Calculated properties

The (001) surface of ZrVP (space group Pnma) (15.6 Å film) was studied in PET-MAD-S 1.6 (machine-learned potential), where its surface energy equals 2.44 J/m2.
the (110) magnesium oxide surface (film thickness 9.0 Å) was studied in r2SCAN+rVV10, where its ionization energy equals 4.92 eV. Experimentally, MgO (Fm-3m) has an ionisation energy of 9.1 eV (UPS).
PtNi2Si6 (space group P-3m1, trigonal) was studied in PBE, where its lattice constant a equals 3.941 Å, its lattice constant c equals 9.698 Å, its density equals 6.123 g/cm³, its mean distance to the nearest neighbour equals 2.363 Å and its shortest distance between two atoms equals 2.326 Å.
Within PBE, the (001) TiAl2 surface (space group I4_1/amd, tetragonal) (film thickness 18.2 Å) is found to have a mean distance to the nearest neighbour of 2.736 Å, a distance between the film's outermost nuclei of 16.42 Å and a shortest distance between two atoms of 2.695 Å.
the (10-10) wurtzite cadmium sulfide surface (space group P6_3mc, hexagonal) (film thickness 14.5 Å) was studied in PET-OMat-S (machine-learned potential), where its surface energy equals 0.32 J/m2.
Within HSE06, a (101) slab of rutile (titanium dioxide) (film thickness 5.0 Å) is found to have an ionization energy of 8.01 eV. In experiments on TiO2 (P42/mnm), the ionisation energy is 7.67 eV (single crystal, (110) face, UPS work function plus XPS valence-band edge).
Within r2SCAN, Mn substituting for Si in zinc-blende SiGe (space group F-43m) (1 in 16) is found to have a calculated gap between filled and empty levels of 0.000 eV.
CaBeTiPb2 (space group P4/nmm, tetragonal) was studied in SevenNet-0 (machine-learned potential), where its elastic constant C44 equals 14.61 GPa and its Poisson's ratio (Hill average) equals 0.398.
Within LDA, a 2D sheet of Ga4N3Cl3 (space group Cm, monoclinic) (layer count 2) (remark: doubtful) is found to have an ionization energy of 6.96 eV.
Within PBEsol, InGaAl2N4 (space group Pm, monoclinic) is found to have a mean distance from Ga to its 4 nearest neighbours of 1.968 Å and a mean distance from In to its 4 nearest neighbours of 2.112 Å.
Within PBEsol, the (010) WMo4 surface (space group Fmmm, orthorhombic) (film thickness 4.4 Å) is found to have a density of states within about 0.2 eV of the Fermi level of 0.991 states/eV per atom.
Within MACE-MPA-0 (machine-learned potential), Sb4Se3Te3 (space group C2/m, monoclinic) is found to have a bulk modulus of 15 GPa.
the (110) aluminum antimonide surface (film thickness 13.2 Å) was studied in MS2, where its electron affinity equals 4.16 eV. As measured, it has an electron affinity of 3.6 eV (single crystal, (110) face, 300 K).
A (001) slab of zincospiroffite (Zn2Te3O8) (film thickness 11.5 Å) was studied in SCAN, where its calculated smallest direct gap equals 3.638 eV.
A neutral vacant sulfur site (next to 3 Cd and 1 Mg) in CdMgS2 (space group P3m1, trigonal) (36-atom host supercell) was studied in PBE, where its mean outward shift of the defect site's first shell of neighbours equals -0.102 Å and its largest shift of a host atom equals 1.146 Å.
Within PET-MAD-S 1.6+D3(BJ) (machine-learned potential), a 2D sheet of β-vanadium pentoxide (layer number N = 1) is found to have a cleavage energy of 0.35 J/m2.
C substituting for N (site 5 of 6) in Ga2AlN3 (space group P3m1) (16.7% C) was studied in rSCAN, where its calculated gap between filled and empty levels equals 0.000 eV.
LaCo2Ni2Zn (space group Ama2, orthorhombic) was studied in PBEsol, where its density of states within about 0.4 eV of the Fermi level equals 1.036 states/eV per atom, its spin polarisation near the Fermi level equals -52.74 %, its largest spin moment on one atom equals 1.226 μB and its energy of mixing from LaNi4Zn and LaCo4Zn in the P-6m2 structure equals 27.88 meV/atom.
Within r2SCAN, the (100) Cd2SSe surface (space group Pmn2_1, orthorhombic) (film thickness 6.3 Å) is found to have a calculated smallest direct gap of 2.013 eV.
Within PBE+D3(BJ), a 2D sheet of NbSSe (space group P6_3mc, hexagonal) (layer number N = 1) is found to have a calculated band gap of 0.00 eV.
A substitutional arsenic impurity at the tellurium site in a sheet of Hf3S2Se2Te2 (1 out of 6) was studied in r2SCAN (remark: doubtful), where its work function equals 5.64 eV.
Within r2SCAN, the (10-10) 4H-silicon carbide surface (5.4 Å slab, dangling bonds saturated with H) is found to have an ionization energy of 5.30 eV.
The (001) surface of K3SbS4 (space group I-43m) (15.3 Å film) was studied in PBEsol, where its electron affinity equals 3.68 eV.
HfZrTi6O16 (space group P1) was studied in MACE-MPA-0+D3(BJ) (machine-learned potential) (remark: doubtful: the cells may differ in a second way, such as a distortion that only some of them made, so their differences needn't come from the stated change), where its volume equals 12.3 Å³/atom.